InMnVF₆ (P3̄1c); GGA-PBEsol; formation energy -2.35 eV/atom
Ti₄MnSe₈ (R3̄m); vdW-DF-cx; density of states within about 0.4 eV of the Fermi level 0.539 states/eV per atom; spin polarisation near the Fermi level 2.22 %; largest spin moment on one atom 4.015 μB
Rh₂Cu₃ (R3̄m); PET-OMat-S (machine-learned potential); elastic constant C44 66.18 GPa; Poisson's ratio (Hill average) 0.303; longitudinal speed of sound in a polycrystal 5.274 km/s; transverse speed of sound in a polycrystal 2.805 km/s; elastic Debye temperature 397.5 K
Re₆IrCo (P4/mmm); r²SCAN; density of states within about 0.2 eV of the Fermi level 0.753 states/eV per atom
MnPd₉Au₂ (P4/mmm); DFT-LDA; formation energy -0.06 eV/atom
SrLaAsSe (C2); PET-MAD-S 1.6+D3(BJ) (machine-learned potential); volume 29.8 Å³/atom
Ge₂SnS₃ (P3̄m1); PET-MAD-S 1.6 (machine-learned potential); bulk modulus 57 GPa
Mo₂HfSe₆ (C2/m); r2SCAN+rVV10; density of states within about 0.2 eV of the Fermi level 0.252 states/eV per atom
PoBiBr (P3m1); PET-MAD-S 1.6+D3(BJ) (machine-learned potential); volume 35.3 Å³/atom
HfCo₂Ni₂Ga₃ (P4̄m2); MACE-MPA-0 (machine-learned potential); volume 13.0 Å³/atom
BaEuAg₂Cu₂Ge₄ (C222), -1% [001] uniaxial strain; HSE; density of states within about 0.2 eV of the Fermi level 0.300 states/eV per atom; spin polarisation near the Fermi level 2.59 %; largest spin moment on one atom 6.944 μB
LaPt₄AuGa₂ (R3̄m); r²SCAN; formation energy -0.69 eV/atom
CrFe3 (R-3m); MEAM (force field); volume 11.8 Å³/atom
LiIr2AgO6 (R3), +2% uniaxial strain along [11-20]; BEEF-vdW; density of states within about 0.2 eV of the Fermi level 0.667 states/eV per atom
Pb₇Se₃Te₄ (R3̄m), +0.8% [0001] uniaxial strain; TM; calculated smallest direct gap 0.716 eV
ZnPbO₃ (R32), R32 ordered phase, 57% dissimilar pairs; GGA-PBEsol; formation energy -1.10 eV/atom
Pb2Sc2O5 (P4/mmm), on the lattice of Ba2Sc2O5; GGA-PBEsol; hole mass (harmonic mean over directions) 0.639 m_e
Pd4NiAuIn6 (I4/mmm); r²SCAN; formation energy -0.40 eV/atom
IrIn₂BiO₈ (Cmmm); HSE; calculated band gap 1.39 eV
Ti₂FeIrCo₂Al₂ (P4̄m2); WC; magnetic moment 0.11 μB/atom
MgCd₃Te₄ (P4̄m2), lattice parameters set to MgZn₃Te₄ values; DFT-LDA; hole mass (harmonic mean over directions) 0.230 m_e
ScBN₂ (C2/m), -2% [100] uniaxial strain; GGA-PBEsol; calculated band gap 0.00 eV
Pt2Sn5 (R-3m); HISS+SOC; density of states within about 0.2 eV of the Fermi level 0.292 states/eV per atom
RbPtF₆ (R3̄m); SevenNet-l3i5 (machine-learned potential); bulk modulus 14 GPa
CdSnO3 (R-3c), +1% biaxial strain in the (0001) plane; r²SCAN; calculated band gap 1.37 eV [measured: unstrained CdSnO3 (Pnma): optical gap = 3.0 eV (at an unstated temperature)]
CdZn₄Se₅ (I4̄m2); GGA-PBEsol; volume 23.5 Å³/atom
BaSc₄O₇ (Pmmn); SevenNet-l3i5 (machine-learned potential); bulk modulus 85 GPa
TiSiC₂ (R3m), R3m ordered phase, 50% dissimilar pairs; r²SCAN; volume 11.7 Å³/atom
Ta3RhFe2Al3 (P-62m); HSE; density of states within about 0.2 eV of the Fermi level 0.265 states/eV per atom
V₃Pd₂Pt (P4/mmm); HSE (remark: without LO-TO splitting); highest zone-center phonon 294 cm-1
Si₂C₃ (Imma); optB88-vdW; calculated band gap 0.00 eV
Zn4Sn3SiP8 (C2); r²SCAN; electron effective mass 0.37 m_e